Calculated properties

Crystal & Symmetry & System & Method & Remark & Result & measured \\
\hline
tantalum(IV) carbide & P6$_3$mc & neutral Ta-site vacancy (site 1 of 3), periodic cell with 36 atoms & GGA-PBEsol & - & N(E) within ~0.4 eV of E$_F$ 0.384 states/eV per atom & - \\
LiLaIn6 & P4/mmm & - & r²SCAN & - & N(E) within ~0.4 eV of E$_F$ 0.459 states/eV per atom & - \\
NiPt & R$\bar{3}$m & - & GGA-PBE & - & formation energy -0.06 eV/atom & NiPt (P4/mmm): formation enthalpy -0.096 eV/atom (298 K, calorimetry) \\
As4S3Se3 & Cm & sheet, 2 layers & PBE+D3(BJ) & - & CBM effective mass 0.15 m0 & - \\
cubic perovskite barium metastannate & - & - & r²SCAN & - & Hill shear modulus 105.4 GPa; Hill-averaged Young's modulus 260.4 GPa; single-crystal elastic constant C11 302.2 GPa; single-crystal elastic constant C12 95.27 GPa; single-crystal elastic constant C44 106.6 GPa; Poisson's ratio ν$_H$ in the Hill approximation 0.236 & shear modulus 99.9 GPa (cubic, ceramic, 298 K, about 95% dense), Young's modulus 244 GPa (powder, ultrasonic pulse-echo), Poisson's ratio 0.22 (cubic, ceramic) \\
(010) Ba$_2$LaNbO$_6$ surface & C2/m & 9.2 Å thick & GGA-PBE & - & ionization potential (IP) 5.00 eV & - \\
AlNbTe4 & P2/m & sheet, 2 layers & PBE+D3(BJ) & doubtful & N(E) within ~0.2 eV of E$_F$ 0.354 states/eV per atom & - \\
Cs2Sn4Cl5Br5 & Cm & - & LDA & - & formation energy -1.42 eV/atom & - \\